Computed values

When ordered Sn$_{0.2}$Si$_{0.8}$C (space group Cm) is calculated with PET-MAD-S 1.6 (machine-learned potential), the min. optical phonon freq. at Γ (imag. as negative) is 157.5 cm⁻¹.
We ran PBE on antiperovskite SnSr$_{3}$O (space group Pm-3m) (-2% uniaxial strain along [110]) and found that its atomic volume is 27.4 Å^3/atom.
When Ta3Mo3C4Si2 (space group P-3m1) is calculated with revPBE, the density of states within about 0.4 eV of the Fermi energy is 0.538 states/eV per atom.
When AgLi$_{2}$ (space group P6/mmm) is calculated with PBEsol, the bulk modulus is 37 GPa.
When rock-salt ZnO (space group Fm-3m) is calculated with PBE+D3(BJ), the density is 6.845 g/cm^3 and the cell length a is 4.290 angstrom. Experiment gives it a density of 6.91 g/cm³ (rock salt) and a = 4.275 Å (rocksalt, high-pressure phase, zero-pressure cell, X-ray diffraction).
When ordered Cd$_{0.5}$Zn$_{0.5}$S$_{0.5}$Se$_{0.5}$ (space group P3m1) (on the lattice of HgZnSSe) is calculated with HSE06, the calculated bandgap is 1.68 eV. In experiments on Cd0.5Zn0.5S0.5Se0.5 (wurtzite, P63mc), the band gap is 2.45 eV (film, 300 K, optical transmission).
We ran EAM (force field) on L12 TiNi3 (space group Pm-3m) and found that its G$_{VRH}$ is 60.05 GPa, its E$_{Hill}$ is 157.8 GPa, its C$_{11}$ is 183.9 GPa, its C$_{12}$ is 119.5 GPa, its C$_{44}$ is 91.01 GPa and its Poisson's ratio from the Hill-averaged bulk and shear moduli is 0.314.
We ran PBE on NiNbGe$_{2}$Si$_{2}$ (space group C2) and found that its formation enthalpy is 0.02 eV/atom.
We ran PBEsol on ordered Mg$_{0.5}$Zn$_{0.5}$O (space group C2/m) (-1.2% uniaxial strain along [100]) and found that its CBM effective mass is 0.28 m0.
We ran PET-MAD-S 1.6 (machine-learned potential) on ordered Hf$_{0.25}$Zr$_{0.75}$Se$_{2}$ (space group P-4m2) (at 1 GPa) and found that its atomic volume is 24.1 Å^3/atom.
We ran PBE on CoPt$_{2}$TiSi$_{4}$ (space group Pm) (-1.5% uniaxial strain along [010]) and found that its cell length a is 5.486 angstrom, its b lattice parameter is 3.439 angstrom, its length of lattice vector c is 6.188 angstrom, its density is 8.668 g/cm^3, its nearest-neighbor distance averaged over all atoms is 2.402 angstrom and its minimum first-shell distance around Co is 2.326 angstrom.
When Mn6AlBSb (space group P-6) (spins ferromagnetic) is calculated with LDA, the density of states within about 0.2 eV of the Fermi energy is 1.117 states/eV per atom, the spin polarisation in the vicinity of the Fermi level is 32.56 % and the highest spin magnetic moment among all atomic sites is 2.234 Bohr magnetons.
We ran PET-OMAD-S (machine-learned potential) on 4H-ZnS (space group P63mc) and found that its total energy with respect to the R3m structure (form 1) is 0.70 meV/atom.
We ran MACE-MPA-0 (machine-learned potential) on ScInN2 (space group C2/m) (+2.25% biaxial strain in the (001) plane, other dimensions held) and found that its strain energy per atom is 15.26 meV/atom and its average in-plane stress (tensile positive) is 8.374 GPa.
When molybdenum ditelluride (space group Pa-3) (at 1.5 GPa) is calculated with LDA, the total magnetic moment per atom is 0.56 μB/atom.
We ran PBEsol on Ni$_{12}$PdFeMn$_{2}$ (space group Pmmm) and found that its atomic volume is 10.9 Å^3/atom.
We ran PBE on ordered Mg$_{0.75}$Zn$_{0.25}$O (space group P4/mmm) and found that its cell length a is 3.022 angstrom, its length of lattice vector c is 8.537 angstrom, its density is 4.308 g/cm^3 and its nearest-neighbor distance averaged over all atoms is 2.124 angstrom.
We ran MACE-MPA-0+D3(BJ) (machine-learned potential) on Ti$_{3}$CaBa$_{2}$O$_{9}$ (space group Amm2) (remark: without LO-TO splitting) and found that its top zone-centre optical mode is 811 cm⁻¹.
When Co$_{3}$VTi$_{2}$Si$_{3}$ (space group Amm2) is calculated with PBE, the formation enthalpy is -0.71 eV/atom.
We ran LDA on WZ aluminum arsenide (-0.75% uniaxial strain along [1-100]) and found that its avg. transverse strain ε$_{T}$ is 0.194 %.
When ordered In$_{0.8}$Al$_{0.2}$N (space group C2/m) is calculated with MACE-MPA-0+D3(BJ) (machine-learned potential), the atomic volume is 11.8 Å^3/atom.
We ran PBE on Pb2SnSe3 (space group P-3m1) and found that its cell length a is 4.360 angstrom, its length of lattice vector c is 10.69 angstrom, its density is 7.267 g/cm^3 and its nearest-neighbor distance averaged over all atoms is 3.072 angstrom.
When TiSnPb$_{2}$O$_{6}$ (space group P4mm) is calculated with PBE0, the calculated min. direct gap is 4.218 eV.
We ran PBE on BiCs$_{3}$SbBr$_{9}$ (space group P3m1) (+2.4% uniaxial strain along [1-100], other dimensions held) and found that its nearest-neighbor distance averaged over all atoms is 3.061 angstrom, its minimum first-shell distance around Bi is 2.782 angstrom and its longest Bi–neighbour distance in the first coordination sphere is 3.010 angstrom.